At the HSE06+D3 level, cubic perovskite cesium calcium chloride in Pm-3m, cubic shows a calculated minimum vertical gap between the valence and conduction bands of 7.09 eV. Measurements on ThOSe (P4/nmm) find a band gap of 1.65 eV (single crystal, single-crystal optical absorption). According to LC-ωPBE, ThOSe (thorium oxyselenide) in P4/nmm, tetragonal (based on the r2SCAN crystal structure) has a calculated minimum vertical gap between the valence and conduction bands of 6.10 eV. At the DD-RSH-CAM with spin-orbit coupling level, NbI<sub>5</sub> (niobium pentaiodide) in P-1, triclinic (r2SCAN+rVV10 optimized structure) shows a calculated minimum vertical gap between the valence and conduction bands of 1.36 eV. At the G₀W₀@HSE06 level, Ta3N5 in Cmcm (on the r2SCAN structure) shows a calculated minimum vertical gap between the valence and conduction bands of 2.66 eV. At the LAK level, γ-cesium lead iodide in Pnma, orthorhombic shows a calculated minimum vertical gap between the valence and conduction bands of 2.40 eV. According to B3LYP, orthorhombic strontium zirconate in Pnma, orthorhombic (based on the r2SCAN crystal structure) has a calculated minimum vertical gap between the valence and conduction bands of 5.71 eV. At the an optimally tuned hybrid with spin-orbit coupling level, cubic rubidium hexabromostannate (r2SCAN+rVV10 optimized structure) shows a calculated minimum vertical gap between the valence and conduction bands of 3.51 eV. Measurements on CuSCN (rhombohedral beta-CuSCN, R3m) find a smallest direct gap of 3.84 eV (film, UV-vis absorption). At the LC-ωPBE level, CuSCN in Pbca (on the r2SCAN structure) shows a calculated minimum vertical gap between the valence and conduction bands of 8.74 eV. In the lab, RbSb (P212121) shows a band gap of 0.88 eV. At the HSE06 with spin-orbit coupling level, RbSb in P2<sub>1</sub>2<sub>1</sub>2<sub>1</sub>, orthorhombic (r2SCAN+rVV10 optimized structure) shows a calculated minimum vertical gap between the valence and conduction bands of 1.08 eV. According to B3LYP, tetragonal potassium azide in I4/mcm, tetragonal has a calculated minimum vertical gap between the valence and conduction bands of 5.78 eV. In experiments on Zn3P2 (P42/nmc), the band gap is 1.5 eV (tetragonal, direct). At the B3LYP level, α-zinc phosphide (based on the r2SCAN crystal structure) shows a calculated minimum vertical gap between the valence and conduction bands of 1.42 eV. In the lab, CuAlS2 (I-42d) shows a band gap of 3.5 eV (optical absorption and thermoreflectance). At the r2SCAN0 level, chalcopyrite copper aluminum disulfide in I-42d, tetragonal shows a calculated minimum vertical gap between the valence and conduction bands of 4.12 eV. At the G₀W₀@r2SCAN level, Mn2ZnAs2 in P-3m1 (on the r2SCAN structure) shows a calculated minimum vertical gap between the valence and conduction bands of 1.04 eV. Experiment gives SiB6 (Pnnm) a band gap of 0.5 eV (approximate). At the rVV10 level, cubic silicon hexaboride shows a calculated minimum vertical gap between the valence and conduction bands of 0.81 eV. As measured, MgTiO3 (R-3) has a band gap of 3.7 eV (geikielite). At the LC-ωPBE level, geikielite (magnesium titanate) (based on the r2SCAN crystal structure) shows a calculated minimum vertical gap between the valence and conduction bands of 10.88 eV. When Li2In2GeSe6 (Cc) is measured, the band gap is 2.3 eV. According to HSE06, Li2In2GeSe6 in Cc has a calculated minimum vertical gap between the valence and conduction bands of 2.18 eV.